{"compound": "BaPbTi2O6", "space_group": "Fm-3m", "method": "DFT-PBE", "calculated bandgap energy [eV]": 1.88}
{"compound": "LuNbSe4", "space_group": "P-6m2", "system": "-1% biaxial strain in the (0001) plane", "method": "PBE+D3(BJ)", "density of states N(E) averaged over approximately E_F ± 0.2 eV [states/eV per atom]": 1.019, "strain energy [meV/atom]": 1.524, "mean in-plane stress σ_∥ (positive = tensile) [GPa]": -1.288}
{"compound": "NaZrS2", "space_group": "R3m", "method": "PET-OMat-S (machine-learned potential)", "frequency of the lowest Γ-point optical mode (negative values denote imaginary frequencies) [cm-1]": 124.3}
{"compound": "LaScAl2O6", "space_group": "P4/nbm", "method": "DFT-r2SCAN", "calculated E_g (direct) [eV]": 3.366}
{"compound": "Ge2ZrNbO6", "space_group": "Pmm2", "method": "DFT (LDA)", "remark": "doubtful: it includes the strain energy of another functional's geometry", "formation energy [eV per atom]": -2.38}
{"compound": "Hf4SiN3", "space_group": "P6_3/mmc", "method": "DFT-PBEsol", "mass density [g/cc]": 12.62, "nearest-neighbor distance averaged over all atoms [Å]": 2.298, "a-axis lattice constant [Å]": 3.179, "length of lattice vector c [Å]": 23.58, "avg. NN distance at the Si site (12 neighbors) [Å]": 2.963}
{"compound": "Ta2WC3", "space_group": "Cmcm", "method": "DFT (LDA)", "calculated bandgap energy [eV]": 0.00}
{"compound": "magnesium metasilicate", "space_group": "R32", "system": "uniaxially strained by -2.4% along [1-100]", "method": "DFT-PBE", "remark": "doubtful", "directionally averaged hole effective mass (harmonic mean) [m0]": 2.551}
{"compound": "PtTe2", "system": "sheet, +4% biaxial strain in its plane", "method": "PET-OMAD-S (machine-learned potential)", "frequency of the lowest Γ-point optical mode (negative values denote imaginary frequencies) [cm-1]": 128.6}
{"compound": "MoVSe4", "space_group": "P-6m2", "system": "-0.75% biaxial strain parallel to (0001)", "method": "rev-vdW-DF2", "a-axis lattice constant [Å]": 3.284, "length of lattice vector c [Å]": 12.86, "mass density [g/cc]": 6.398, "nearest-neighbor distance averaged over all atoms [Å]": 2.509, "minimum first-shell distance around Se [Å]": 2.483, "longest Se–X distance (X = first-shell neighbor) [Å]": 2.535}
{"compound": "ordered W0.25Mo0.75Se0.5Te1.5", "space_group": "Imm2", "system": "applied [001]–[100] shear of +1.5%", "method": "rVV10", "remark": "doubtful", "electron effective mass m* [m0]": 0.80}
{"compound": "TaNbC", "space_group": "P3m1", "method": "DFT (LDA)", "density of states N(E) averaged over approximately E_F ± 0.2 eV [states/eV per atom]": 0.327}
{"compound": "beta-tin monosulfide", "system": "uniaxially strained by -1.2% along [001]", "method": "rev-vdW-DF2", "longest S–X distance (X = first-shell neighbor) [Å]": 2.899, "average lateral strain [%]": 0.359}
{"compound": "Ga5AlN6", "space_group": "Cm", "system": "+0.8% biaxial strain parallel to (010)", "method": "DFT-PBEsol", "volume [A^3/atom]": 11.3}
{"compound": "ordered CdS0.25Se0.5Te0.25", "space_group": "P3m1", "system": "P3m1 atomic arrangement with 10% mixed pairs", "method": "PW91", "remark": "doubtful: it includes the strain energy of another functional's geometry", "formation energy [eV per atom]": -0.55}
{"compound": "ordered Sb0.5P1.5Al", "space_group": "P3m1", "method": "MACE-MPA-0 (machine-learned potential)", "formation energy [eV per atom]": -0.27}
{"compound": "palladium diphosphide", "space_group": "C2/c", "method": "DFT-PBEsol", "formation energy [eV per atom]": -0.49}
{"compound": "ScTaO2", "space_group": "Pnnm", "system": "-0.5% biaxial strain parallel to (100)", "method": "DFT-PBEsol", "longest O–X distance (X = first-shell neighbor) [Å]": 2.241, "strain perpendicular to the (100) plane [%]": 0.297}
{"compound": "RbNaO", "space_group": "P4/nmm", "system": "3 GPa", "method": "PET-OMat-S (machine-learned potential)", "volume [A^3/atom]": 21.0}
{"compound": "ordered Sn0.25Ge0.25Si0.5O2", "space_group": "Cmm2", "method": "RPBE", "formation energy [eV per atom]": -1.78}
{"compound": "SbIn3O6", "space_group": "R3", "method": "SevenNet-0 (machine-learned potential)", "remark": "without LO-TO splitting", "top zone-centre optical mode [cm-1]": 547}
{"compound": "Ba3Al2Si2", "space_group": "Immm", "system": "-1.5% biaxial strain parallel to (100)", "method": "PET-OMAD-S (machine-learned potential)", "strain energy [meV/atom]": 3.290, "mean in-plane stress σ_∥ (positive = tensile) [GPa]": -1.155}
{"compound": "cubic silicon nitride", "method": "DFT-PBE", "remark": "without LO-TO splitting", "top zone-centre optical mode [cm-1]": 937, "measured": "Si3N4 (beta, P63/m): highest zone-centre phonon 1045 cm⁻¹ (ceramic, 300 K, micro-Raman)"}
{"compound": "Pt2HgTe3", "space_group": "P-3m1", "system": "-3% biaxial strain parallel to (0001)", "method": "MACE-MPA-0 (machine-learned potential)", "volume [A^3/atom]": 25.8}